| Compound | Symmetry | Theory | Result | experimental value |
|---|---|---|---|---|
| RhPd₂Ag₂O₆ | C2/m | r2SCAN | field gradient Vzz (Ag) -17.3 ×10²¹ V/m²; field gradient's asymmetry (Ag) 0.01; field gradient Vzz (Rh) -3.77 ×10²¹ V/m²; field gradient's asymmetry (Rh) 0.04 | - |
| TcTeS | F4̄3m | r2SCAN | reflectance (450 nm) 48 %; reflectance (550 nm) 39 %; reflectance (633 nm) 46 %; reflectance (650 nm) 46 % | - |
| SrAg3Au | Cmcm | r2SCAN | formation energy -0.28 eV per atom | - |
| Am₂Ge₂O₇ | Fd3̄m | r2SCAN | electron density of states mass 5.8 m_e; effective density of conduction states at 300 K 3.5e+20 per cm³; distance to the next conduction band of its spin 0.14 eV; distance to the conduction bottom of the other spin 0.40 eV; hole mass 6.0 m_e; hole density of states mass 16 m_e | - |
| Mo₃TlCs₂F₁₂ | C2/m | r2SCAN+U | magnetisation 0.10 T | - |
| AuS₂Br₂ | P1̄ | r2SCAN+rVV10 | mean Bader basin volume (Au) 21.5 Å³; mean Bader basin volume (S) 24.4 Å³; mean Bader basin volume (Br) 33.6 Å³ | - |
| GaFeNb | P6̄2m | r2SCAN | magnetic moment 0.00 μB per atom | - |
| Sr5Mn5O13 | P4/m | r2SCAN+U | gap slope with pressure 5.5 meV/GPa; theoretical gap slope with log volume -0.73 eV; theoretical least direct gap slope with log volume -0.90 eV; log moment slope with log volume 0.28; hydrostatic bulk modulus 132 GPa | - |
| Pt₄ZrCa₂Ge₃ | P4̄m2 | r2SCAN | states at Fermi level with spin-orbit coupling 0.52 per eV per atom | - |
| Ga₃Ho | R3̄m | r2SCAN | volume 18.7 Å³ per atom | Ga3Ho (Pm-3m): volume = 18.99 Å³/atom (diffraction) |
| Rb6Au2S | Pnnm | r2SCAN | electrons per atom (filled shells, Rb 4p) 6.0; band centre from the Fermi level (filled shells, Rb 4p) -12.96 eV; electrons per atom (filled shells, Au 5d) 9.9; band centre from the Fermi level (filled shells, Au 5d) -4.02 eV; electrons per atom (filled shells, S 3p) 5.4; band centre from the Fermi level (filled shells, S 3p) -2.11 eV | - |
| SnAgPdCa | F4̄3m | r2SCAN | elastic constant (C11) 99.9 GPa; elastic constant (C12) 67.3 GPa; elastic constant (C44) 23.0 GPa | - |
| Pt₂Co | I4/mmm | r2SCAN | permittivity at 633 nm (ε1) -17; permittivity at 633 nm (ε2) 25 | - |
| YIr6Ge4 | P-6m2 | r2SCAN | volume 15.7 Å³ per atom | - |
| RbLiZnTe2 | I-4m2 | r2SCAN+rVV10 | formation energy -1.01 eV per atom | - |
| LiTlNd2Mo4O16 | C2/c | r2SCAN | mean Bader basin volume (Li) 3.4 Å³; mean Bader basin volume (Tl) 28.2 Å³; mean Bader basin volume (Nd) 16.0 Å³; mean Bader basin volume (Mo) 9.9 Å³; mean Bader basin volume (O) 14.7 Å³ | - |